DFT results

trigonal Al2C3N3Nb8 [P-3m1, no. 164] by PBEsol → density of states within about 0.4 eV of the Fermi energy 0.400 states/eV per atom
SrV2C2 [P4mm], spins ferromagnetic by RPBE → density of states within about 0.4 eV of the Fermi energy 0.688 states/eV per atom, spin polarization P close to the Fermi level -2.00 %, max. atomic spin moment ms 0.202 μB
monoclinic HfNbO4 [C2/m, no. 12] by LAK (remark: doubtful) → mh* (harmonic average over directions) 2.103 m0
CsCl-type CoSi [Pm-3m, no. 221] by LDA → computed band gap 0.00 eV
Mg3HgS3Se [Pm] by PET-OMat-S+D3(BJ) (machine-learned potential) → bulk elastic modulus 55 GPa
orthorhombic Ge2NiPd [Pmn21, no. 31], under uniaxial strain of +1% in the [100] direction, other dimensions fixed by PBEsol → average nearest-neighbor distance 2.413 angstrom, minimum distance from Ge to its nearest neighbors 2.405 angstrom, distance from Ge to its farthest first-shell neighbor 2.901 angstrom
tetragonal Ag2As3CsIn2 [P-4m2, no. 115], +0.75% equibiaxial strain in (001) by PBEsol → εzz (z normal to the (001) plane) -0.886 %
KV2O5 [Pmmn] by PBE (remark: doubtful) → mh* (harmonic average over directions) 4.272 m0
trigonal CuFMgN [P3m1, no. 156] by PBE → wavenumber of the lowest-lying optical phonon at the Brillouin zone centre (negative if imaginary) -80.89 cm-1
orthorhombic In2STe [Fmmm, no. 69], +1.6% equibiaxial strain in (001) by r2SCAN → a-axis lattice constant 7.096 angstrom, b lattice parameter 11.94 angstrom, c-axis lattice parameter 11.63 angstrom, density 5.247 g/cm^3, average nearest-neighbor distance 2.840 angstrom, minimum distance from Te to its nearest neighbors 2.833 angstrom
hexagonal MgP4Rh6 [P-6m2, no. 187], +1% equibiaxial strain in (0001) by r2SCAN → a-axis lattice constant 7.097 angstrom, c-axis lattice parameter 3.490 angstrom, density 8.351 g/cm^3, average nearest-neighbor distance 2.422 angstrom, minimum distance from Mg to its nearest neighbors 2.878 angstrom, distance from Mg to its farthest first-shell neighbor 2.931 angstrom [experiment: unstrained MgP4Rh6 (P-6m2): a = 7.029, c = 3.519 Å (diffraction)]
SrCaTi2O6 [I-42m] by rigid-ion Morse (force field) → volume per atom 11.7 A^3/atom
antifluorite magnesium germanide [Fm-3m, no. 225] by GW (G0W0 from PBE) → computed lowest direct band-gap energy E_dir 1.623 eV [experiment: smallest direct gap 1.64 eV]
niobium diselenide (NbSe2), 2D sheet, +2.4% in-plane uniaxial strain perpendicular to the shortest lattice vector, other dimensions fixed by PET-MAD-S 1.6 (machine-learned potential) → energy difference ΔE with respect to the unstrained lattice 4.009 meV atom⁻¹, 2D uniaxial stress σ (positive in tension) 1.507 N/m
tetragonal Mn2Ni3Pd3 [P-4m2, no. 115] by LDA → magnetic moment 1.11 μ_B/atom
monoclinic GeO4Si [P21/c, no. 14] by PBEsol → me* 0.36 m0
tetragonal bismuth oxychloride [P4/nmm, no. 129] by PBEsol → mh* (harmonic average over directions) 1.034 m0
1T-ferrous chloride, octahedral 1T input geometry by r2SCAN+rVV10 → computed band gap 0.00 eV
orthorhombic antimony trioxide (Sb2O3) [Fdd2, no. 43], cell parameters taken from Au2O3 by PBEsol (remark: doubtful) → mh* (harmonic average over directions) 0.374 m0
monoclinic FeHgO4Pd2 [C2/m, no. 12] by LDA → magnetic moment 0.20 μ_B/atom
InGaAl2P4 [Cm] by PBEsol → energy relative to the Pm ordering with 62% unlike pairs -0.166 meV atom⁻¹
HfSnTiN3 [P3m1] by PBEsol → density of states within about 0.2 eV of the Fermi energy 0.097 states/eV per atom
Cs2CdPbBr6 [Fm-3m], -2% biaxial strain in the (001) plane by LAK → computed lowest direct band-gap energy E_dir 3.425 eV
Se4WZr, 2D sheet by PBEsol → density of states within about 0.2 eV of the Fermi energy 0.504 states/eV per atom